r²SCAN run on CuPt-ordered GaAs0.5Sb0.5 in #160 finished: volume per atom = 26 Å^3/atom
rigid-ion Morse (force field) run on ordered Ge0.5Si0.5O2 in #65 finished: volume per atom = 9 Å^3/atom
mBJ run on PbSi2N4 in #122, Sb_Pb center, site fraction 1/4 (remark: doubtful) finished: M_tot per cell = 0.926 μB
DFT-LDA run on rutile GeO2 finished: volume per atom = 9 Å^3/atom [observed: volume = 9.21 Å³/atom (diffraction)]
GGA-PBEsol run on ordered TiSi0.5Ge0.5 in #12 finished: cell parameter a = 4.365 Å, cell length b = 3.637 Å, cell parameter along the c axis = 7.540 Å, density ρ = 5.471 g/cc, average distance from each atom to its closest neighbor = 2.596 Å, conventional unit-cell parameter β = 94.96 degrees
r²SCAN run on Al in Fm-3m, (110) surface, 11.4 Å film (remark: doubtful: it includes the strain energy of another functional's geometry) finished: specific surface energy = 1.1 J m-2 [observed: Al (fcc, Fm-3m): mean surface energy = 1.1 J/m²]
PBE0 run on AlTaO4 in #36 finished: calculated E_gap = 5.7 eV
GGA-PBEsol run on Cs2AgBiF6 in #225 finished: cell parameter a = 9.318 Å
r²SCAN run on ordered Sn1.5Si1.5N4 in #174, In_Si center, site fraction 1/6 finished: ΔE_sub = 4.6 eV
GGA-PBEsol run on bct Sn in #139, (100) surface, 7.9 Å slab (remark: doubtful) finished: density of electronic states g(E) within roughly 0.4 eV on either side of the Fermi level = 0.704 states/eV per atom
GGA-PBE run on Ti3MoSi8 in #44, Mo_Ti⁰ center (site 2 of 2), 36 atoms per supercell finished: density of electronic states g(E) within roughly 0.4 eV on either side of the Fermi level = 0.440 states/eV per atom
GGA-PBE run on ordered Hf0.5Zr0.5O2 in #14, (010) surface, 9.8 Å slab finished: specific surface energy = 1.1 J m-2
GGA-PBE run on ordered Sc0.75In0.25N in #11 finished: shortest interatomic distance = 2.215 Å
GGA-PBEsol run on KGdO2 in #166, (11-20) surface, 3.5 Å slab finished: specific surface energy = 0.9 J m-2
GGA-PBE run on MgPb in #166 finished: volume per atom = 27 Å^3/atom
HSE run on InN, (10-10) surface, 12.3 Å slab finished: calculated direct gap Eg,dir = 0.876 eV [observed: bulk InN (P63mc): band gap = 0.7 eV (photoluminescence)]